Computed values

CoAu5 in Cmmm by r²SCAN+rVV10 (remark: not the ground state) => formation energy 0.07 eV per atom
monoclinic CdGeAsSb in No. 9, biaxially strained by +2% in the (100) plane by GAM => lowest optical phonon at the zone centre (negative if imaginary) 43.29 cm⁻¹
LaNiO2 in P4/mmm, -3% biaxial strain in the (100) plane, other dimensions held by DFT-r2SCAN => density of states within about 0.2 eV of the Fermi level 0.128 states/eV per atom, spin polarisation near the Fermi level 49.73 %, largest spin moment on one atom 0.889 μB
triclinic Mg2SiGePSb3 in No. 1 by HLE16 => hole mass (harmonic mean over directions) 0.220 m_e
tetragonal Co2PdPt5 in No. 139 by HISS => net magnetic moment 0.91 μB per atom
SrSnO3 in R-3c by DFT-PBEsol => lowest optical phonon at the zone centre (negative if imaginary) -28.96 cm⁻¹, mean electronic relative permittivity 4.463, long-wavelength refractive index (mean over directions) 2.113, birefringence (extraordinary less ordinary index) -0.027
CuAgIn2Se2Te2 in P1, +2.25% shear strain between [010] and [100] by TPSSh => calculated band gap 0.61 eV
tetragonal AgCu2AuSn2 in No. 107 by DFT-HSE06 => lowest optical phonon at the zone centre (negative if imaginary) 54.22 cm⁻¹
hexagonal Mg3ZnO4 in No. 187, biaxially strained by -0.75% in the (0001) plane by DFT-PBEsol => volume 11.0 Å³ per atom
tetragonal HfTiMnNi in No. 99 by PET-OMat-S (machine-learned potential) => lowest optical phonon at the zone centre (negative if imaginary) 102.6 cm⁻¹
polar orthorhombic ZrO2 by MN12-SX => calculated smallest direct gap 5.966 eV [expt.: ZrO2 (monoclinic, P21/c): smallest direct gap = 5.3 eV (electron energy loss spectroscopy)]
tetragonal Au2HgSnTe4 in No. 121 by PET-MAD-S 1.6 (machine-learned potential) => volume 33.4 Å³ per atom
Cd4SSeTe2 in R3m by DFT (LDA) (remark: without LO-TO splitting) => highest zone-center phonon frequency 281 cm⁻¹
monoclinic MgCd2HgTe4 in No. 6, P = 4 GPa by BEEF-vdW => volume 33.4 Å³ per atom
rhombohedral Sb2Se2Te in No. 166, [11-20] axis strained by -3%, remaining dimensions unchanged by DFT (LDA) (remark: without LO-TO splitting) => highest zone-center phonon frequency 198 cm⁻¹
tetragonal Cs2TaOCl5 in No. 107 by DFT (LDA) => hole mass (harmonic mean over directions) 1.828 m_e
tetragonal IrAgCu2 in No. 123, P = 10 GPa by DFT-HSE06 => density of states within about 0.2 eV of the Fermi level 0.571 states/eV per atom, mean Fermi velocity 5.209 10⁵ m/s
hcp Ar by rVV10 (remark: without LO-TO splitting) => highest zone-center phonon frequency 90 cm⁻¹
hexagonal MgZr3 in No. 194 by DFT-r2SCAN (remark: doubtful) => resistivity from phonons at 300 K (in the basal plane) 136.5 μΩ cm, resistivity from phonons at 300 K (along c) 114.6 μΩ cm, electron-phonon coupling constant λ 0.994, electrons' mean free path at 300 K 1.286 nm
KO4Cl in I-42m by MACE-MPA-0 (machine-learned potential) => formation energy -0.82 eV per atom [expt.: KO4Cl (orthorhombic, Pnma): formation enthalpy = -433.5 kJ/mol, or -0.7488 eV/atom (298 K)]
MgBi4O8 in P-1, +2% biaxial strain in the (001) plane, other dimensions held by r²SCAN+D3(BJ)-ATM => calculated band gap 1.02 eV
tetragonal ZnSc2InN in No. 123 by N12 => formation energy -0.67 eV per atom
rhombohedral SrMgO2 in No. 166 by DFT-PBEsol => volume 12.9 Å³ per atom
tetragonal Mg2SeTe in No. 123 by DFT (LDA) (remark: without LO-TO splitting) => highest zone-center phonon frequency 254 cm⁻¹